InAlS3 (Cmc21) | rVV10 | volume 22.9 Å³ per atom
tetragonal Ag2CdGeS4 (#82) | HSE06 | volume 23.3 Å³ per atom
orthorhombic MgIn3Sn2 (#65) | r²SCAN | volume 25.5 Å³ per atom
trigonal AlBNP (#156) | r²SCAN | volume 11.4 Å³ per atom
cubic MnCoPtAl (#216) | r²SCAN | volume 13.2 Å³ per atom
monoclinic ordered Sr0.5Ca0.5CrO4 (#12) | r²SCAN | volume 14.4 Å³ per atom
orthorhombic ordered In0.4Ga0.6As0.2Sb0.8 (#44) | PBEsol | volume 29.6 Å³ per atom
hexagonal Ni3Pt (#194) | MACE-MPA-0 (machine-learned potential) | volume 12.2 Å³ per atom
tetragonal Ag2Cu3 (#123) | r²SCAN | volume 13.8 Å³ per atom
YPd2Sn (P63/mmc) | PET-MAD-S 1.6 (machine-learned potential) | volume 20.2 Å³ per atom; vs observed: YPd2Sn (Fm-3m): volume 18.96 Å³/atom (diffraction)
Ta4SnC2P (P-6m2) | r²SCAN | volume 14.6 Å³ per atom
CsRb4F5 (C2/m) | r²SCAN+D3(BJ)-ATM | volume 23.0 Å³ per atom